[PW91] GaInN2, (11-20) film, about 8 Å thick (on the ordered crystal's own axes): electron affinity (EA) = 4.6 eV
[PBE+D3] tetradymite-type Sb2SeTe2, sheet, 2 layers: IP = 4.7 eV
[rev-vdW-DF2] L12 Pt3Ag: average DOS within approximately ±0.4 eV of the Fermi level = 0.896 states/eV per atom, Hill shear modulus = 69.82 GPa, Young's modulus (Voigt–Reuss–Hill average) = 189.2 GPa, alloy formation energy referenced to the Fm-3m phases of silver and platinum = 46.44 meV/atom, polycrystalline Poisson's ratio ν (Hill average) = 0.355, longitudinal wave speed cL in a polycrystal = 4.134 km s⁻¹
[r²SCAN] VHfO4 (space group #14): total magnetic moment per atom = 0.2 μ_B/atom
[MACE-MPA-0 (machine-learned potential)] NiPdSi2 (space group #11), (010) facet, 6.7 Å film: surface formation energy = 1.6 J/m^2
[GGA-PBEsol] GaMo4Se4S4 (space group #8), neutral Ga(i) defect, 26-atom cell (remark: doubtful): average DOS within approximately ±0.4 eV of the Fermi level = 0.212 states/eV per atom
[rev-vdW-DF2] SnPbO2Cl2 (space group #7): average layer-to-layer distance = 6.365 angstrom
[GGA-PBE] NaCl-type barium selenide: ΔHf = -2.1 eV per atom [lab value: formation enthalpy = -89 kcal/mol (298.15 K)]
[PET-MAD-S 1.6 (machine-learned potential)] Pb5SeTe4 (space group #12), (100) facet, 19.8 Å film: surface formation energy = 0.3 J/m^2
[DFT-LDA] PdCu3Zr3Si2 (space group #189) (remark: doubtful: it includes the strain energy of another functional's geometry): E_mix (ref. Zr3Cu4Si2 and Zr3Pd4Si2, both P31m) = 23.71 meV/atom
[PET-OMat-S (machine-learned potential)] VTa2C3 (space group #139): second-order elastic constant C44 = 154.2 GPa, polycrystalline Poisson's ratio ν (Hill average) = 0.245
[GGA-PBE] ZnHg2TeS2 (space group #44): bulk modulus = 48 GPa
[HSE] TiO2 (space group Pnma), (010) surface, 7.5 Å film: calculated band gap = 4.9 eV [lab value: bulk TiO2 (anatase, I41/amd): band gap = 3.2 eV (bulk)]
[GGA-PBEsol] diplatinum silicide (space group #157), neutral V(Si) defect (9-fold site), 27-atom cell, Pt-rich: E_f = 0.9 eV
[r²SCAN] AgRbO (space group #139), Pb(Ag) defect, 1 in 12: calculated largest gap near EF = 1.364 eV, calculated energy separation between the highest filled and lowest empty states = 0.314 eV
[PBE+D3] aluminum oxychloride (space group #59), sheet, 1 layer: IP = 7.8 eV
[GGA-PBEsol] thorium monosulfide (space group #225): volume = 23 A^3/atom [lab value: volume = 22.93 Å³/atom (diffraction)]
[LAK] tin dioxide, (010) film, about 12 Å thick, with S for the outermost O: calculated band gap = 0.4 eV
[PBE+D3(BJ)] YOI (space group P4/nmm), sheet, 2 layers: electron affinity (EA) = 2.8 eV
[EAM (force field)] CuAl (space group #12), (100) facet, 17.3 Å film: surface formation energy = 1.2 J/m^2
[GGA-PBEsol] Ni8CO (space group P4/mmm), neutral B interstitial, 40-atom cell: total magnetic moment per cell = 7.555 μB, largest atomic spin magnetic moment = 0.640 μB
[GGA-PBEsol] Mo3W2Ta2 (space group #12), (110) facet, 8.7 Å film: average DOS within approximately ±0.2 eV of the Fermi level = 0.765 states/eV per atom
[PBE0@PBE] ZnMgO2 (space group #123), (110) facet, 8.6 Å film (remark: doubtful: the step to a band edge, which was taken from another method's bands, may not hold here): calculated band gap = 3.6 eV [lab value: Mg0.5Zn0.5O (alloy): band gap = 4.5 eV (film)]
[GGA-PBEsol] CoNiCu (space group Imm2), (010) surface, 3.5 Å film: total magnetic moment per atom = 0.8 μ_B/atom
[GGA-PBE] W2S3Se (space group #187), As(S) defect (site 3 of 3), 1 in 18 (remark: doubtful: it includes the strain energy of another functional's geometry): ΔE_sub = 2.1 eV
[DFT-LDA] AlGaIn2Sb4 (space group #156), (11-20) facet, 4.5 Å film: electron affinity (EA) = 3.8 eV
[DFT-LDA] GaAlIn2O6 (space group #8) (remark: doubtful): hole effective mass mh* harmonically averaged over directions = 8.227 m_e
[PBEsol+D3(BJ)+U] ZnBe3STe3 (space group #160): volume = 20 A^3/atom
[PBE+D3(BJ)] TiSnS3Se (space group Pm): average layer-to-layer distance = 5.654 angstrom
[HSE06@PBE] MgZn2O3 (space group Pmm2): calculated largest gap near EF = 3.034 eV, calculated energy separation between the highest filled and lowest empty states = 3.034 eV [lab value: MgZn2O3 (alloy, P63mc): band gap = 3.99 eV (film, optical transmission)]
[r²SCAN] MoHfAs4 (space group #8), (010) facet, 10.1 Å film: calculated band gap = 0.0 eV
[r²SCAN] GeSi3C3Sn (space group P3m1), In substituting for Ge, 1 in 4: average DOS within approximately ±0.4 eV of the Fermi level = 0.149 states/eV per atom